According to optB86b-vdW, TlCaI3 (Cmcm) has a V/N of 38.9 Å³ per atom.
At the linear response in PBEsol level, RhS2 (Pa-3) shows a λ_ep of 1.47.
At the HSE06+D3 level, HgBr2 (P4_2/nmc, tetragonal) shows a V/N of 32.0 Å³ per atom. In the lab, HgBr2 (Cmc21) shows a volume of 32.73 Å³/atom (diffraction).
According to r²SCAN, RbHg2 (Imma, orthorhombic) has a formation energy per atom of -0.29 eV/atom.
At the r²SCAN level, SrPd3In2 (P6mm) shows a V/N of 21.2 Å³ per atom.
According to GW (G0W0@r2SCAN), K2NaH3 (P-3m1) (start: r²SCAN) has a computed bandgap energy of 6.17 eV.
At the r²SCAN level, Cu3VO4 (I-42m, tetragonal) shows an electronic part of the relative permittivity (ε_el) of 10.19.
At the r2SCAN+rVV10 level, LaIBr2 (P2_1/m, monoclinic) shows a net magnetization of 0.00 μB per atom.
According to G0W0 with spin-orbit coupling, RbSbF4 (P21/m) has a computed bandgap energy of 7.24 eV.
At the r²SCAN level, ThMgTl (P-62m) shows a maximum on-site magnetic moment of 0.29 μB, a J_s of 0.12 T, an absolute spin polarisation at the Fermi level of 12 % and a lowest energy among non-FM spin configurations, referenced to FM of 20 meV per magnetic atom.
According to r2SCAN with independent particles and HSE06's gap, at 589 nm, Hg7Sb2OF14 (P1, triclinic) has an optical birefringence at λ = 589 nm (provided ħω is below the direct bandgap) of 0.520 and a sub-direct-gap refractive index n(589 nm) of 2.02.
According to strained cells' stresses (r2SCAN), YHTe (P-6m2) (temperature: 300, bands: hse06, carriers: holes, doping: 19) has a longitudinal modulus used as AMSET input of 146 GPa.
According to rev-vdW-DF2, Cs4HgTeF4 (P-1, triclinic) has a V/N of 29.9 Å³ per atom.
At the optB86b-vdW level, TiGeTe (P4/nmm, tetragonal) shows a net magnetization of 0.00 μB per atom.
According to GGA-PBEsol, BaPdAl3 (I4mm, tetragonal) has a V/N of 21.8 Å³ per atom.
At the r2SCAN+rVV10 level, Tl2PtS2 (Cmce) shows a net magnetization of 0.00 μB per atom.
At the r2SCAN+rVV10 level, Hg4TaCl6 (C2/m) shows a density of 7.28 g cm⁻³, a cohesive energy of 2.77 eV/atom and a DOS at the Fermi level of 0.124 per eV per atom.
At the DD-r2SCANH with spin-orbit coupling level, LuAg2ScO4 (P2/m) shows a bandgap difference (lowest direct − fundamental, DD-r2SCANH) of 0.30 eV.
At the r²SCAN level, Ce2N2Se (P-3m1, trigonal) shows a V/N of 18.7 Å³ per atom.
At the r²SCAN level, Tl2PdS2 (Pbam, orthorhombic) shows a V/N of 24.0 Å³ per atom.
At the rev-vdW-DF2 level, HgPSeS2 (P-1, triclinic) shows a formation energy per atom of -0.18 eV/atom.
According to r²SCAN, RbVTeO6 (C2, monoclinic) has a V/N of 14.0 Å³ per atom.
According to r2SCAN+rVV10, Y3Al (Pm-3m) has a maximum on-site magnetic moment of 0.31 μB, a J_s of 0.15 T, an absolute spin polarisation at the Fermi level of 33 % and a lowest energy among non-FM spin configurations, referenced to FM of 12 meV per magnetic atom.
At the r²SCAN level, Li2AlBS4 (I-4, tetragonal) shows a TDDFT absorption depth at 30.4 nm of 291.9 nm, a TDDFT absorption depth at 58.4 nm of 19.3 nm, a reflectivity at 30.4 nm (TDDFT) of 0.22 %, a reflectivity at 58.4 nm (TDDFT) of 9.3 % and an absorption length ratio L_abs(30.4 nm)/L_abs(58.4 nm) of 15.1.